compound	symmetry	case	theory	remark	CBM depth below vacuum [eV]	measured
orthorhombic barium metatantalate (BaTa<sub>2</sub>O<sub>6</sub>)	Pbam, orthorhombic	(100)-oriented surface, 12.2 Å film	PBE	-	3.16	-
β-PtI2	P21/c	(110) surface, 10.3 Å film	PBE	-	4.70	-
monoclinic WMo<sub>2</sub>S<sub>6</sub>	Cm, monoclinic	2D form, 2 layers	PBE+D3(BJ)	doubtful	4.23	-
wurtzite aluminium arsenide (10-10)	P6<sub>3</sub>mc, hexagonal	6.9 Å film	SCAN	-	3.81	AlAs (F-43m): electron affinity = 3.5 eV (approximate value)
2H-indium(III) arsenide (10-10)	-	11.2 Å film	PBEsol	-	4.30	InAs (F-43m): electron affinity = 4.9 eV
GeBiSbTe₄	P2₁/m	isolated sheet, 1-layer-thick film	HSE06@PBE	-	3.93	-
cubic barium yttrium tantalate (110)	-	6.0 Å film	PBEsol	-	2.74	-
alpha-cristobalite SiO2	P41212	(100) surface, 4.9 Å film	LDA	-	3.13	SiO2 (amorphous): electron affinity = 0.9 eV (298 K)
ordered Sn<sub>0.5</sub>Ge<sub>0.5</sub>Se	-	2D form	LDA	-	3.64	-
SnPtSSe3	Pm	sheet, 1 layer	HSE06@PBE	doubtful: the k-points may have missed a band edge, or a crossing of bands	4.40	-
orthorhombic thallium(I) metavanadate (TlVO<sub>3</sub>)	Pbcm, orthorhombic	(010)-oriented surface, 21.9 Å film	PBEsol	-	4.28	-
TaVO5	P21/m	(010) surface, 7.5 Å film	PBE	-	4.97	-
monoclinic Sn<sub>2</sub>ZnO<sub>3</sub>	P2<sub>1</sub>/m, monoclinic	2D form, 1 layer	PBE+D3	-	2.82	-
trigonal Si<sub>2</sub>CGe (11-20)	P3m1, trigonal	7.1 Å film	optB86b-vdW	-	4.52	-
trigonal MnZnOTe (11-20)	P3m1, trigonal	7.8 Å film	PBE	-	4.01	-
rhombohedral Cd<sub>5</sub>S<sub>3</sub>SeTe (11-20)	R3m, rhombohedral	8.5 Å film	PBE	-	3.87	-
monoclinic Sn<sub>2</sub>Ge<sub>2</sub>SeTe<sub>3</sub> (010)	Cm, monoclinic	4.3 Å film	HSE06@PBE	-	3.69	-
trigonal ordered Cd<sub>0.5</sub>Zn<sub>0.5</sub>O (11-20)	P3m1, trigonal	6.7 Å film	PBEsol	-	4.94	-
rhombohedral InBP<sub>2</sub> (11-20)	R3m, rhombohedral	9.1 Å film	PBEsol	-	4.54	-
SnSe2	-	sheet, under +0.5% of biaxial strain in its plane	PBEsol	-	5.37	-
SnSi3	C2/m	(100) surface, 6.6 Å film, hydrogen-capped	HSE06@PBE	-	3.28	-
3R-molybdenum(IV) sulfide	R3m, rhombohedral	2D form, 1 layer	PBE	-	4.25	MoS2 (P63/mmc): electron affinity = 4 eV
hexagonal indium(II) telluride (InTe)	P6<sub>3</sub>/mmc, hexagonal	2D form, 2 layers	PBE+D3(BJ)	-	4.08	-
SrPbTe2	R-3m	(11-20) surface, 7.1 Å film	HSE06@PBE	-	3.32	-
cubic dicopper oxide (Cu<sub>2</sub>O)	Pn-3m, cubic	(111)-oriented surface, 7.3 Å film	PBE	-	4.29	Cu2O (cuprite, Pn-3m): electron affinity = 3.3 eV (approximate)
cubic SrF2	Fm-3m	(111) surface, 10.2 Å film	PW91	-	1.47	-
trigonal B<sub>2</sub>NP (11-20)	P3m1, trigonal	10.1 Å film	PBEsol	-	4.19	-
sodium iodide (NaI)	-	slab cut parallel to the (110) plane, about 11 Å thick, with Ag for the outermost Na	PBE+D3(BJ)	-	4.41	-
SrMg2N2	P-3m1	(11-20) surface, 5.5 Å film	PBE	-	3.18	-
β-NaFeO2-type magnesium silicon nitride (100)	-	13.2 Å film	PBE0@PBE	-	1.83	-
trigonal Al<sub>3</sub>NPAs (11-20)	P3m1, trigonal	5.5 Å film	PBE	-	4.64	-
Al2BAs3	P3m1	(11-20) surface, 3.8 Å film	PBEsol	-	4.00	-